Simulation summary

NaAl11O17 [P63/mmc] by vdW-DF-cx => c33 258 GPa, c44 38.8 GPa, c66 99.1 GPa; vs experimental value: C33 = 230 GPa (beta alumina, single crystal, optical interferometry), C44 = 50 GPa (beta alumina, single crystal, inelastic neutron scattering), C66 = 108 GPa (beta alumina, single crystal, optical interferometry)
cubic Nb [Im-3m] by PBE+D3 => c33 265 GPa, c44 17.9 GPa, c66 17.9 GPa; vs experimental value: C44 = 28.7 GPa (bcc, 298 K)
Cs2HgCl4 [Pnma] by vdW-DF-cx => c33 13.0 GPa, c44 2.0 GPa, c66 2.7 GPa
α-spodumene (AlLiSi2O6) by rev-vdW-DF2 => c33 265 GPa, c44 95.8 GPa, c66 78.3 GPa
delafossite CrPdO2 by B3LYP => c33 521 GPa, c44 54.5 GPa, c66 80.6 GPa
ZrSiO4 [I41/amd] by BEEF-vdW => c33 435 GPa, c44 100 GPa, c66 47.7 GPa; vs experimental value: C33 = 489.3 GPa (zircon, single crystal, 298 K, nonmetamict), C44 = 113.6 GPa (ultrasonic pulse superposition and phase comparison), C66 = 49 GPa (single crystal, 295 K, adiabatic)
orthorhombic ZrSi2 [Cmcm] by r2SCAN => c33 297 GPa, c44 110 GPa, c66 114 GPa
half-Heusler TiNiSn [F-43m] by PBEsol => c33 246 GPa, c44 71.0 GPa, c66 71.0 GPa